Simulation summary

| Compound | Symmetry | Theory | Result | expt. |
|---|---|---|---|---|
| Sr3Bi2Al2O3 | P63 | r2SCANh | calculated direct band gap 2.01 eV; calculated band gap including spin-orbit coupling 1.54 eV; volumetric mass density 5.20 g/cc; energy above the convex hull of competing phases 71 meV/atom | - |
| Ag2CdGeS4 | Pna21 | r2SCANh | calculated direct band gap 2.00 eV; calculated band gap including spin-orbit coupling 1.98 eV; volumetric mass density 4.77 g/cc; energy above the convex hull of competing phases -15 meV/atom | band gap 2.32 eV (orthorhombic, Pna2_1), density 4.827 g/cm³ (orthorhombic, Pna2_1, X-ray density) |
| pyrite-type MgO2 | - | hybrid DFT (HSE06) | calculated direct band gap 6.48 eV | MgO2 (Pa-3): optical gap 4.41 eV (nanostructure, UV-Vis absorption) |
| GaMoTe3 | P3 | hybrid DFT (HSE06) | calculated direct band gap 1.47 eV; calculated band gap including spin-orbit coupling 1.30 eV | - |
| Ca5Cd3O8 | R-3m | hybrid DFT (HSE06) | calculated direct band gap 3.81 eV | - |
| Ba3Hf2O7 | I4/mmm | hybrid DFT (HSE06) | calculated direct band gap 5.29 eV | - |
| Y4Ga2O9 | P21/c | hybrid DFT (HSE06) | calculated direct band gap 5.22 eV; energy above the convex hull of competing phases 25 meV/atom | - |
| In3Ga4Al5As12 | I-4 | hybrid DFT (HSE06) | calculated direct band gap 1.63 eV; calculated band gap including spin-orbit coupling 1.51 eV | - |
| Ba4Ni3O10 | Cmce | hybrid DFT (HSE06) | calculated direct band gap 1.94 eV | - |
| AgHF2 | P4/mbm | hybrid DFT (HSE06) | calculated direct band gap 3.51 eV; calculated band gap including spin-orbit coupling 3.29 eV | - |
| HgVO3 | P-1 | hybrid DFT (HSE06) | calculated direct band gap 3.04 eV | - |
| LaBiMnO6 | P-31c | hybrid DFT (HSE06) | calculated direct band gap 3.68 eV | - |
| Rb5Ti4O6F9 | C2/c | hybrid DFT (HSE06) | calculated direct band gap 4.48 eV; calculated band gap including spin-orbit coupling 4.48 eV; volumetric mass density 4.13 g/cc; energy above the convex hull of competing phases 46 meV/atom | - |
| Hf3Ni3Sb4 | I-43d | hybrid DFT (HSE06) | calculated direct band gap 0.98 eV; calculated band gap including spin-orbit coupling 0.71 eV | - |
| CsGdO2 | P63/mmc | hybrid DFT (HSE06) | calculated direct band gap 4.20 eV; calculated band gap including spin-orbit coupling 4.16 eV; volumetric mass density 7.01 g/cc; energy above the convex hull of competing phases -31 meV/atom | - |
| Sc2Ge2O7 | P41212 | hybrid DFT (HSE06) | calculated direct band gap 5.93 eV; calculated band gap including spin-orbit coupling 5.93 eV | - |
| AgAu2Al3O6 | C2/m | hybrid DFT (HSE06) | calculated direct band gap 2.23 eV | - |
| Wadsley–Roth Nb9O21(PO4) | I-4 | hybrid DFT (HSE06) | calculated direct band gap 3.88 eV; calculated band gap including spin-orbit coupling 3.69 eV | - |
| BaCaTi2O6 | C2/c | hybrid DFT (HSE06) | calculated direct band gap 5.96 eV; calculated band gap including spin-orbit coupling 5.91 eV; volumetric mass density 3.92 g/cc; energy above the convex hull of competing phases 8 meV/atom | - |
| PdSiO3 | R-3 | hybrid DFT (HSE06) | calculated direct band gap 3.12 eV | - |
| NaSr2Mg2O2F5 | I4/mmm | hybrid DFT (HSE06) | calculated direct band gap 5.74 eV | - |
| Bi13O20 | P23 | hybrid DFT (HSE06) | calculated direct band gap 1.81 eV; calculated band gap including spin-orbit coupling 1.78 eV; volumetric mass density 9.10 g/cc; energy above the convex hull of competing phases 33 meV/atom | - |
| Na2CeO3 | C2/m | DFT (r2SCAN) | calculated direct band gap 2.63 eV | - |
| SnB2O4 | Ama2 | hybrid DFT (HSE06) | calculated direct band gap 4.74 eV; calculated band gap including spin-orbit coupling 4.61 eV | - |